{"formula": "Pb2SSe", "sg": "R-3m, No. 166", "xc": "DFT (PBEsol)", "theoretical minimum vertical band gap [eV]": 0.179, "measured": "PbS0.5Se0.5 (alloy, Fm-3m): band gap = 0.33 eV (300 K)"}
{"formula": "(11-20) RuIr surface", "sg": "R-3m, No. 166", "case": "6.8 Å film", "xc": "DFT (PBE)", "density of states within about 0.2 eV of the Fermi energy [states/eV per atom]": 1.420}
{"formula": "NbB2", "sg": "Cmmm", "xc": "DFT (PBEsol)", "volume per atom [Å³ per atom]": 9.1}
{"formula": "Ag2PdO2", "sg": "Immm", "case": "(010) surface, 9.1 Å film", "xc": "r2SCAN meta-GGA", "average nearest-neighbour interatomic distance [Å]": 2.143, "geometric slab thickness excluding atomic radii [Å]": 6.917, "closest atom–atom distance [Å]": 2.037}